First-principles data

Crystal & Symmetry & System & Method & Remark & Result & observed \\
\hline
L12 TaIr3 & Pm-3m & - & DFT (PBE) & - & lowest optical phonon frequency at Γ (imaginary shown as negative) 123.8 cm⁻¹ & - \\
CuAl2CGe & P3m1 & - & DFT (PBEsol) & doubtful: it includes the strain energy of another functional's geometry & E_f 0.28 eV per atom & - \\
Mo3FeN4 & P2/m & +3% uniaxial strain along [010] & DFT (PBE) & - & net spin moment 0.31 μB/atom & - \\
CdMnSeTe & R3m & +2% uniaxial strain along [0001] & PET-OMat-S+D3(BJ) (machine-learned potential) & not the ground state & atomic volume 29.5 Å^3/atom & - \\
In2GaAl2Sb5 & Imm2 & - & DFT-LDA & - & electron effective mass 0.03 mₑ & - \\
Mg6Cd2CN & P4/mmm & - & DFT (PBE) & - & N(E) within ~0.2 eV of EF 0.318 states/eV per atom & - \\
InGa5N6 & P3m1 & -1.5% biaxial strain in the (0001) plane & DFT (r2SCAN) & - & strain component in the direction normal to (0001) 0.766 % & - \\
zinc telluride & - & -1% biaxial strain in the (001) plane & GW (G0W0@PBE) & - & theoretical minimum direct band gap 1.976 eV & unstrained ZnTe (F-43m): band gap 2.26 eV \\
Ca2Cd6SiGe & P4mm & -1.6% uniaxial strain along [001] & DFT (PBE) & doubtful & N(E) within ~0.2 eV of EF 0.333 states/eV per atom & - \\
HfVS4 & P-3m1 & +2% biaxial strain in the (0001) plane & DFT (PBE) & - & N(E) within ~0.4 eV of EF 0.423 states/eV per atom; spin polarization ratio near the Fermi energy 80.34 %; largest local magnetic moment (spin contribution) 1.140 μ_B & - \\
ordered Sn0.5Ge0.5 & P63/mmc & - & DFT (PBE) & doubtful: it includes the strain energy of another functional's geometry & ΔE relative to I-4m2 27.73 meV per atom & - \\
Al4AsPSb2 & Fmm2 & - & DFT (r2SCAN) & doubtful: it includes the strain energy of another functional's geometry & E_f -0.45 eV per atom & - \\
CdHgZn2S4 & P3m1 & - & DFT (PBE) & without LO-TO splitting & highest optical phonon frequency at Γ 319 cm⁻¹ & - \\
Sr2TiNbO6 & P4/mmm & - & revTPSS & - & N(E) within ~0.2 eV of EF 0.199 states/eV per atom & - \\
GeBi4Te7 & P-3m1 & - & DFT-LDA & - & electron effective mass 0.11 mₑ & electron mass 0.27 m_e (conductivity mass, strongly degenerate n-type, reflectivity) \\
BaPd2 & Fd-3m & on the lattice of CaPd2 & DFT (PBE) & - & N(E) within ~0.2 eV of EF 0.173 states/eV per atom & - \\
Ba3TaRu2O9 & P4/mmm & - & SevenNet-l3i5 (machine-learned potential) & not the ground state; without LO-TO splitting & highest optical phonon frequency at Γ 638 cm⁻¹ & - \\
CuInF4 & C2/m & -0.8% biaxial strain in the (001) plane & PET-OMat-S+D3(BJ) (machine-learned potential) & without LO-TO splitting & highest optical phonon frequency at Γ 447 cm⁻¹ & - \\
Ag3NbS4 & P-43m & - & DFT-LDA & - & atomic volume 24.8 Å^3/atom & - \\
Ca2InSbO6 & P4/mmm & - & MACE-MPA-0+D3(BJ) (machine-learned potential) & - & atomic volume 13.5 Å^3/atom & - \\
PdTe2 & - & sheet & DFT (r2SCAN) & - & mean distance to the closest neighbouring atom 2.607 Å; vertical height h between the lowest and highest atoms 1.701 Å; lattice parameter along the a axis 6.081 Å; b lattice parameter 6.400 Å; ⟨d⟩ from the Te site to its 3 NNs 2.669 Å & - \\
Ta2NbCo9 & P4/mmm & - & DFT (PBE) & - & atomic volume 12.0 Å^3/atom & - \\
In2Ga2N3As & Pmm2 & - & GFN1-xTB (tight binding) & without LO-TO splitting & highest optical phonon frequency at Γ 437 cm⁻¹ & - \\
Zn5S3SeTe & Imm2 & - & PET-OMat-S+D3(BJ) (machine-learned potential) & - & atomic volume 21.7 Å^3/atom & - \\
SmYO2F2 & R3m & - & DFT (PBEsol) & - & net spin moment 0.83 μB/atom & - \\
LaYAl2O6 & P4/mmm & - & SevenNet-0 (machine-learned potential) & - & E_f -3.28 eV per atom & - \\
TlAg2PS4 & I-42m & - & PET-OMat-S (machine-learned potential) & - & bulk modulus B 37 GPa & - \\
Co2RuSi & Fm-3m & - & DFT (PBE) & - & net spin moment 1.01 μB/atom & - \\
Co3Ni4Cu & P2/m & - & DFT (PBE) & - & lattice parameter along the a axis 4.312 Å; b lattice parameter 4.985 Å; c 4.346 Å; mass per unit volume 8.959 g/cm^3; mean distance to the closest neighbouring atom 2.480 Å; β angle of the conventional unit cell 109.5 ° & - \\
SrHfO3 & Cmcm & -1% uniaxial strain along [100] & HSE06@PBE & - & theoretical minimum direct band gap 5.733 eV & SrHfO3 (Pnma): band gap 6.1 eV (film, spectroscopic ellipsometry) \\
Hf3NbO8 & P-4m2 & at 6 GPa & DFT-LDA & doubtful & N(E) within ~0.4 eV of EF 0.260 states/eV per atom & - \\
zinc-blende cadmium selenide & - & -1.5% uniaxial strain along [001] & PET-OMat-S (machine-learned potential) & - & atomic volume 29.8 Å^3/atom & unstrained CdSe (P63mc): volume 28.05 Å³/atom (diffraction) \\